DFT results

Calculations on Hf4C3N (Pm-3m) (spin-orbit: if heavy) with the Boltzmann equation for a metal (r²SCAN, scaled by Ziman's formula, with PBEsol's spin-orbit correction) yield a phonon-limited resistivity at 77 K by Ziman's formula in r2SCAN, with any correction for spin-orbit coupling of 1.38 μΩ cm.
Calculations on YMg3Hf12C4N12 (Im-3m) with r²SCAN yield a resistivity at 300 K of a square wire 8 nm wide in r2SCAN of 32.9 μΩ cm.
In experiments on CuF2 (P21/c), the volume is 11.57 Å³/atom (diffraction). With r²SCAN, we obtain for CuF2 (P42/mnm) a volume of 12.1 Å³ per atom.
Calculations on Cs4Zn2SnGeTe8 (F222) with r²SCAN+rVV10 yield a density of 4.90 g/cm³, an energy above competing phases of 1 meV/atom and a cohesive energy of 2.90 eV/atom.
Calculations on Ca4NiO5 (C2/m) with r²SCAN yield a volume of 12.7 Å³ per atom.
With r²SCAN, we obtain for La2YGa2Al3O12 (I41/acd) (temperature: 300) a lattice thermal conductivity in its best direction at 300 K by the Boltzmann equation in r2SCAN of 7.51 W/(m K), a mean lattice thermal conductivity with one isotope of each element at 300 K by the Boltzmann equation in r2SCAN of 6.91 W/(m K), a share of the heat-carrying phonons' scattering that is by four-phonon collisions at 300 K by the Boltzmann equation in r2SCAN of 3.6 %, a free path beyond which half of the heat is carried at 300 K by the Boltzmann equation in r2SCAN of 164.7 nm, a lattice thermal conductivity along a at 300 K by the Boltzmann equation in r2SCAN of 6.61 W/(m K) and a lattice thermal conductivity along b at 300 K by the Boltzmann equation in r2SCAN of 6.61 W/(m K).
Calculations on PbSi (F-43m) with r²SCAN yield a bulk modulus of 48 GPa.
Calculations on Sc2MgB6 (Pmma) with r²SCAN yield a resistivity at 300 K of a square wire 8 nm wide in r2SCAN, with any correction for spin-orbit coupling of 19.1 μΩ cm, a Drude lifetime of the electrons at 300 K in r2SCAN, with any correction for spin-orbit coupling of 16.8 fs, a phonon-limited resistivity at 77 K by Ziman's formula in r2SCAN, with any correction for spin-orbit coupling of 0.43 μΩ cm, a plasma energy in r2SCAN, with any correction for spin-orbit coupling of 4.07 eV, a rise of the phonon-limited resistivity with temperature at 300 K of 0.573 % per K and a ratio of the highest to the lowest resistivity by direction in r2SCAN, with any correction for spin-orbit coupling of 2.64.
Calculations on GaAlGe2Si4Te2 (R3m) with r²SCAN+rVV10 yield a density of 4.12 g/cm³, an energy above competing phases of 14 meV/atom and a cohesive energy of 4.08 eV/atom.
Calculations on Cu2Re3O9 (P6/mmm) with r²SCAN, for the best-conducting or the mean polarisation yield an energy of the lowest plasmon for the best-conducting or the mean polarisation of 2.60 eV.
With r²SCAN, we obtain for Ir4Ga3Al (P4/mmm) a shear modulus of 77 GPa and a Young's modulus of 210 GPa.
With r²SCAN, we obtain for the (110) facet of Si11As4 (F-43m) a surface energy of 1.29 J/m².